Calculated properties

With r2SCAN, we obtain for trizinc divanadate [P$\bar{1}$] an E$_f$ of -2.13 eV/atom.

Calculations on TaRhAl [Imma] (using the TaCuAl cell parameters) with LDA yield a near-Fermi-level density of states (DOS, window half-width ≈ 0.2 eV) of 0.981 states/eV per atom.

With revPBE0, we obtain for monoclinic AlNbO4 [C2/m] (-2% biaxial strain in the (001) plane) a theoretical VBM–CBM gap of 5.96 eV.

With PBEsol, we obtain for plumbic oxide [I4$_1$/amd] (remark: without LO-TO splitting) an ω$_{max}$(Γ) of 605 1/cm. Experimentally, PbO2 (P42/mnm) has a highest zone-centre phonon of 653 cm⁻¹ (Raman).

Calculations on gallium monophosphide with LDA yield an average volume per atom of 20.1 Å³ per atom. In the lab, GaP (F-43m) shows a volume of 20.24 Å³/atom (diffraction).

With LDA, we obtain for ZrSi2 [Cmcm] a near-Fermi-level density of states (DOS, window half-width ≈ 0.2 eV) of 0.221 states/eV per atom.

With r2SCAN, we obtain for In3Ga4P6As [R3m] (-1.5% biaxial strain in the (0001) plane) a theoretical direct gap E$_g$,dir of 1.189 eV.

Calculations on Cd4SSeTe2 [Pmm2] with r²SCAN+rVV10 yield an E$_f$ of -0.51 eV/atom.

With PBEsol, we obtain for Ga$_3$AlBAs$_5$ [Imm2] (remark: without LO-TO splitting) an ω$_{max}$(Γ) of 565 1/cm.

Calculations on Nb$_2$MoPt [Fm$\bar{3}$m] with LDA yield an average volume per atom of 16.0 Å³ per atom.

Calculations on V$_3$Co$_2$Ir [C2/m] with r2SCAN yield a near-Fermi-level density of states (DOS, window half-width ≈ 0.4 eV) of 1.087 states/eV per atom, a maximum zone-centre phonon frequency ω$_{max}$ of the modelled cell of 279.7 1/cm and a mixing enthalpy with respect to P4/mmm VIr and P4/mmm VCo of -6.016 meV/atom.

Calculations on NaLiIn$_2$Te$_4$ [I$\bar{4}$] ([001]–[100] shear strain: +3%) with PBEsol (remark: without LO-TO splitting) yield an ω$_{max}$(Γ) of 276 1/cm.

Calculations on Sc$_2$Si$_3$ [Fdd2] with PBEsol yield a near-Fermi-level density of states (DOS, window half-width ≈ 0.2 eV) of 0.358 states/eV per atom.

Calculations on Sc$_2$HfMn [P4/mmm] with PBEsol yield an E$_f$ of 0.14 eV/atom.

With HSE06, we obtain for BaLaCu$_2$As$_2$ [P$\bar{3}$m1] (remark: doubtful: it includes the strain energy of another functional's geometry) an E$_f$ of -1.00 eV/atom.

With rev-vdW-DF2, we obtain for V$_2$MoSi$_2$ [P4/mbm] (remark: doubtful: the average over energy may be far from the value at the Fermi level itself, and can even change the other way) a near-Fermi-level density of states (DOS, window half-width ≈ 0.2 eV) of 0.838 states/eV per atom.

Calculations on aluminum orthoarsenate [Cmmm] with LAK yield a hole effective mass (harmonic mean over directions) of 1.304 m_e.

With HSE06, we obtain for C49 hafnium disilicide (ε$_{biax}$ = +0.5% in the (010) plane) a near-Fermi-level density of states (DOS, window half-width ≈ 0.2 eV) of 0.242 states/eV per atom, an energy difference ΔE with respect to the unstrained lattice of 0.838 meV/atom and a direction-averaged in-plane stress σ$_{ip}$ (positive for tension) of 1.526 GPa.

With r2SCAN, we obtain for Li$_4$CuNBrCl [Imm2] a maximum first-shell Li–neighbour separation r$_{max}$ of 1.993 Å.

With r2SCAN, we obtain for columbium carbide [P$\bar{6}$m2] an E$_f$ of -0.26 eV/atom. In the lab, NbC (fcc, Fm-3m) shows a formation enthalpy of -0.7286 eV/atom (298 K).

Calculations on Sc2Se3 [Pnma] with r²SCAN+rVV10 (remark: without LO-TO splitting) yield an ω$_{max}$(Γ) of 278 1/cm.

With HSE06, we obtain for Be$_3$HgTe$_4$ [P$\bar{4}$3m] a theoretical VBM–CBM gap of 1.71 eV.

With PET-OMat-S (machine-learned potential), we obtain for Y$_4$NiCu$_3$ [P4/mmm] a G$_{Hill}$ of 30.93 GPa, a VRH-averaged elastic modulus E of 81.20 GPa, a C$_{11}$ of 109.4 GPa, a C$_{12}$ of 53.68 GPa, a C$_{13}$ of 54.24 GPa and a C$_{33}$ of 108.0 GPa.

With HSE06, we obtain for WCuAl [P4/nmm] an average volume per atom of 14.3 Å³ per atom.

With PET-OMat-S (machine-learned potential), we obtain for carbon [Fd$\bar{3}$m] (-1.5% uniaxial deformation along [110]) an average volume per atom of 5.6 Å³ per atom. When unstrained C (Fd-3m) is measured, the volume is 5.67 Å³/atom (293 K, diffraction).

With PBEsol, we obtain for ordered Cs$_{1.5}$Li$_{1.5}$P [R$\bar{3}$m] a C$_{33}$ of 27.70 GPa, a C$_{44}$ of 8.70 GPa, a ν$_H$ of 0.348, a polycrystalline longitudinal sound velocity of 2.755 km/s, a transverse acoustic velocity v$_T$ in polycrystalline form of 1.329 km/s and a Debye temperature from elastic constants of 142.0 K.

With HSE06, we obtain for Hg2Zn4TeSSe4 [C2] (+2.4% shear strain between [100] and [010]) a frequency of the lowest Γ-point optical mode (negative values denote imaginary frequencies) of 24.87 1/cm.

With PBEsol, we obtain for GaSiCN [P3m1] a C$_{33}$ of 484.8 GPa, a C$_{44}$ of 114.0 GPa, a ν$_H$ of 0.217, an empirical Vickers hardness estimate of 21.60 GPa, a polycrystalline longitudinal sound velocity of 9.109 km/s and a transverse acoustic velocity v$_T$ in polycrystalline form of 5.473 km/s.

Calculations on AuZnIn2 [P63/mmc] with HSEsol (remark: doubtful: it relaxed to a cell whose proportions differ from the given one's by over 8%) yield a near-Fermi-level density of states (DOS, window half-width ≈ 0.2 eV) of 0.300 states/eV per atom.

Calculations on YAu$_3$P [I4mm] with HSEsol+SOC yield an average volume per atom of 18.8 Å³ per atom.

With r²SCAN+rVV10, we obtain for PtPbBiO$_6$ [P312] an average volume per atom of 13.7 Å³ per atom.

With HSE06, we obtain for ZnInAsSe [R3m] a frequency of the lowest Γ-point optical mode (negative values denote imaginary frequencies) of 49.76 1/cm.